{"formula": "InGaAlSb3 (1 0 0)", "sg": "Imm2", "xc": "r2SCAN+rVV10", "ionization potential [eV]": 4.79}
{"formula": "HfN (hafnium(III) nitride)", "sg": "P6_3/mmc", "case": "no spin", "lab value": "HfN (Fm-3m): volume 11.53 Å³/atom (diffraction)", "xc": "DFT-r2SCAN", "mean atomic volume [Å³ per atom]": 11.6}
{"formula": "Ta3GaC", "sg": "Cmcm", "case": "Zn at infinite dilution", "xc": "DFT-r2SCAN", "enthalpy of solution of Zn [eV]": 0.35, "enthalpy of solution of Zn at saturation [eV]": 0.42, "change in crystal volume on incorporating a single zinc impurity [Å³]": -0.6}
{"formula": "CuSbS (3 0 1)", "sg": "Pnma", "xc": "DFT-r2SCAN", "surface energy γ [J/m2]": 0.34}
{"formula": "GaZr4N3", "sg": "P6_3/mmc", "case": "carbon interstitial defect", "xc": "DFT-r2SCAN", "binding energy for single-C insertion [eV]": -1.57, "change in cell volume induced by one extra carbon atom [Å³]": 5.8, "net cell magnetic moment change ΔM for one added C atom [μB]": 0.00}
{"formula": "Ti7Nb8FeC16", "sg": "P-1", "xc": "DFT-r2SCAN", "net magnetization [Bohr magnetons per atom]": 0.00}
{"formula": "Pb5Cu10Hg3Zn2S20", "sg": "C2", "xc": "DFT-r2SCAN", "calculated density [g/cc]": 5.86, "energy above the convex hull of competing phases [meV per atom]": 85, "cohesive energy [eV per atom]": 3.27, "Fermi-level density of states [per eV per atom]": 0.23}
{"formula": "Lu3AlO6", "sg": "R-3", "xc": "DFT-r2SCAN", "high-frequency dielectric constant ε_∞ (r2SCAN)": 3.72}